First-principles data

compound & symmetry & case & functional & remark & atomic volume [Å3/atom] & measured \\
\hline
SbAsP$_2$ & Cm & - & optB88-vdW & - & 26 & - \\
Hf$_5$ZrGa$_2$N$_2$ & Amm2 & - & PET-MAD-S 1.6 (machine-learned potential) & - & 16 & - \\
AgPbAlTe$_3$ & Cm & - & r2SCAN meta-GGA & - & 35 & - \\
LaCd$_2$ & P6/mmm & - & GGA-PBEsol & - & 25 & - \\
AgBi$_3$S$_6$ & P-1 & - & HSE03 & - & 25 & - \\
LiSn$_2$I$_5$ & C2 & - & SevenNet-0 (machine-learned potential) & - & 41 & - \\
In5NP2As2 & R3m & at 2 GPa & PET-MAD-S 1.6+D3(BJ) (machine-learned potential) & - & 24 & - \\
Sr2Ru4Ge2AsP & Amm2 & - & HSE06 hybrid DFT & - & 19 & - \\
InTaO$_4$ & C2/m & +0.75% uniaxial strain along [010] & PET-MAD-S 1.6 (machine-learned potential) & - & 14 & unstrained InTaO4 (P2/c): volume = 11.98 Å³/atom (diffraction) \\
HgAs$_2$ & Fmmm & - & r2SCAN meta-GGA & - & 26 & - \\
SrCaPt$_2$Ga & C2 & - & GGA-PBEsol & - & 22 & - \\
ordered GeSe$_{0.5}$Te$_{0.5}$ & R3m & +3% uniaxial strain along [1-100] & r2SCAN+rVV10 & - & 27 & - \\
TaNbSb2 & Pmm2 & - & GGA-PBEsol & - & 21 & - \\
NaFeO$_6$Br & P312 & - & MACE-MPA-0+D3(BJ) (machine-learned potential) & doubtful: it relaxed to a cell whose proportions differ from the given one's by over 8% & 12 & - \\
Sr$_2$MgB$_2$S$_6$ & C2/m & - & r2SCAN meta-GGA & - & 21 & - \\
BeZnTe$_2$ & Pmn2$_1$ & +2.4% uniaxial strain along [001] & r2SCAN meta-GGA & - & 26 & - \\
ordered Si$_{0.5}$Ge$_{0.25}$Sn$_{0.25}$ & R3m & at 2 GPa & GGA-PBEsol & - & 23 & - \\
InGaZnO$_4$ & R3m & -3% biaxial strain in the (0001) plane & vdW-DF3-opt2 & - & 11 & - \\
ordered AlP$_{0.5}$As$_{0.5}$ & P3m1 & - & GFN1-xTB (tight binding) & - & 21 & - \\
Ti$_2$WRh & P4/mmm & - & OFR2 & - & 15 & - \\
hexagonal Sb$_2$Te & P-3m1 & +3% biaxial strain in the (0001) plane & DFT-LDA & - & 32 & - \\
R-Nb$_2$O$_5$ & - & - & SevenNet-0 (machine-learned potential) & - & 15 & volume = 14.64 Å³/atom (diffraction) \\
Cu$_2$GaBO$_4$ & I-4 & - & HSE06 hybrid DFT & - & 10 & - \\
LaCuSnS$_3$ & P2$_1$/m & -1% biaxial strain in the (001) plane & vdW-DF-cx & - & 22 & - \\
LaTaO4 & Cmc21 & - & HSE06 hybrid DFT & - & 14 & volume = 13.63 Å³/atom (diffraction) \\
Cu$_2$ZnSiSTe$_3$ & Cm & - & PET-MAD-S 1.6 (machine-learned potential) & - & 24 & - \\
CdI2-type HfSe$_2$ & - & +1% uniaxial strain along [0001] & rev-vdW-DF2 & - & 25 & - \\
ordered Sr$_{0.5}$Ca$_{0.5}$O & Pnma & - & GGA-PBEsol & - & 15 & - \\
zinc-blende InSb & F-43m & - & DFT-LDA & - & 34 & volume = 33.85 Å³/atom (diffraction) \\
AgLiMgO$_2$ & C2/m & - & GGA-PBEsol & - & 11 & - \\
Sc$_2$RuPt & P4/mmm & - & r2SCAN meta-GGA & - & 17 & - \\
HfNbSn & I4/mmm & - & HSE06 hybrid DFT & - & 21 & - \\